{"compound": "L11 NiCu", "space_group": "No. 166", "method": "LAK", "avg. Fermi velocity vF [10⁵ m/s]": 4.736}
{"compound": "CsCl-type VMn", "system": "+3.6% shear strain between [001] and [110]", "method": "TPSS", "avg. Fermi velocity vF [10⁵ m/s]": 5.477, "E_strain [meV atom⁻¹]": 5.156, "shearing stress [GPa]": 3.865}
{"compound": "elemental potassium", "space_group": "No. 166", "method": "GGA-PBE", "remark": "doubtful", "avg. Fermi velocity vF [10⁵ m/s]": 7.528}
{"compound": "Au2In", "space_group": "No. 139", "method": "GGA-PBEsol", "remark": "doubtful", "avg. Fermi velocity vF [10⁵ m/s]": 11.06}
{"compound": "rock-salt indium(II) telluride", "system": "-3.6% biaxial strain in the (001) plane", "method": "r²SCAN", "remark": "doubtful", "avg. Fermi velocity vF [10⁵ m/s]": 11.82}
{"compound": "α-NiS", "space_group": "P63/mmc", "system": "+2.4% biaxial strain in the (11-20) plane, other dimensions held", "method": "r²SCAN", "remark": "doubtful", "avg. Fermi velocity vF [10⁵ m/s]": 3.433}
{"compound": "alpha-elemental magnesium", "method": "TPSS", "remark": "doubtful", "avg. Fermi velocity vF [10⁵ m/s]": 8.883}
{"compound": "L21 TiCo2Sn", "system": "+2% uniaxial strain along [110], other dimensions held", "method": "GGA-PBEsol", "avg. Fermi velocity vF [10⁵ m/s]": 2.784, "largest on-site spin moment [μB]": 1.025, "E_strain [meV atom⁻¹]": 4.663, "uniaxial stress (tension positive) [GPa]": 5.804, "expt.": "unstrained TiCo2Sn (Fm-3m): ordered moment 1.03 μB (for Co, Moment per Co)"}